DFT results

crystal & space group & case & method & remark & net magnetization [μB/atom] & experiment \\
\hline
nickel oxide & Fm3̄m, No. 225 & -1.6% (110) biaxial strain & DFT (PBEsol) & not the ground state & 0.77 & - \\
NiFeCo & P3m1, No. 156 & - & optB88-vdW & - & 1.56 & Fe0.333Co0.333Ni0.333 (alloy, Fm-3m): saturation moment per atom = 1.702 μB (5 K, SQUID magnetometry) \\
Ni₂Pd & Immm, No. 71 & - & DFT (PBEsol) & - & 0.58 & - \\
bcc iron & - & - & r2SCAN meta-GGA & - & 2.62 & saturation moment per atom = 2.2 μB (bcc, 0 K) \\
CrS2 & Fd-3m & started as Fd-3m & rev-vdW-DF2 & - & 0.67 & - \\
AgInFe2Te4 & I-42m & +1.5% biaxial strain in the (001) plane & DFT (PBEsol) & - & 0.00 & - \\
iron monoboride & Pnma, No. 62 & - & RPBE & - & 0.57 & saturation moment per atom = 0.549 μB (powder, magnetometry) \\
L21 Co₂ZnGe & - & lattice parameters set to FeCo₂Ge values & r2SCAN meta-GGA & - & 0.24 & - \\
TiMnCuO₄ & Imma, No. 74 & - & PBE+U & - & 0.00 & - \\
Fe₂BaP₂O₈ & P1̄, No. 2 & - & PBE+U & - & 0.00 & - \\
GaZnMn₆C₂ & P4/mmm, No. 123 & - & DFT (PBEsol) & - & 0.96 & - \\
TaTiO₄ & Cmmm, No. 65 & - & r2SCAN meta-GGA & - & 0.14 & - \\
FePt2Ni5 & P4/mmm & +1.5% biaxial strain in the (001) plane & r2SCAN meta-GGA & - & 0.96 & - \\
Fe₂S₃O₉ & P6₃/m, No. 176 & - & r2SCAN meta-GGA & - & 0.00 & - \\
Cr₂NbHf₂N₅ & R3m, No. 160 & - & DFT-LDA & - & 0.38 & - \\
Fe2HgCd & Fm-3m & - & revTPSS & not the ground state & 0.00 & - \\